Computed values

| Crystal | Symmetry | Case | Functional | Remark | Result | experimental value |
|---|---|---|---|---|---|---|
| trigonal CrNbMo2C2 | P3m1, #156 | - | PET-OMat-S (machine-learned potential) | - | shear modulus (Hill average) 112.8 GPa; Young's modulus (Hill average) 291.8 GPa; elastic constant C11 423.1 GPa; elastic constant C12 131.3 GPa; elastic constant C13 152.3 GPa; elastic constant C33 398.4 GPa | - |
| YPtSb | F-43m | - | CHGNet 0.3.0 (machine-learned potential) | without LO-TO splitting | highest zone-center phonon 113 cm-1 | - |
| KScHf2O6 | Amm2 | - | mBJ | doubtful | electron effective mass 3.06 m_e | - |
| trigonal PbSi3Ge4 | P3m1, #156 | -4.5% biaxial strain parallel to (0001) | GGA-PBEsol | - | volume 22 Å³/atom | - |
| tetragonal BaZrIn6 | P4/mmm, #123 | uniaxially strained by +2% along [001] | PET-MAD-S 1.6 (machine-learned potential) | - | volume 26 Å³/atom | - |
| cubic CdZn3O4 | P-43m, #215 | - | GGA-PBEsol | - | formation energy -1.3 eV/atom | - |
| CdI2 | - | nanosheet | PBE+D3 | - | theoretical smallest direct gap 2.672 eV | - |
| clinoenstatite (MgSiO3) | P21/c | +0.8% biaxial strain in the (010) plane | r²SCAN | - | electron effective mass 0.44 m_e | - |
| MgZr3 | Pm-3m | - | LDA (VWN)+SOC | - | density of states within about 0.2 eV of the Fermi level 1.033 states/eV per atom | - |
| monoclinic TaNb2W3C5 | Cm, #8 | +2% biaxial strain parallel to (010) | MACE-MPA-0 (machine-learned potential) | - | volume 12 Å³/atom | - |
| rock-salt PdH | - | +0.8% biaxial strain parallel to (001) | MACE-MPA-0 (machine-learned potential) | - | volume 9 Å³/atom | unstrained PdH (Fm-3m): volume = 8.52 Å³/atom (diffraction) |
| trigonal GaAlAs2 | P3m1, #156 | - | PET-OMat-S (machine-learned potential) | - | volume 24 Å³/atom | - |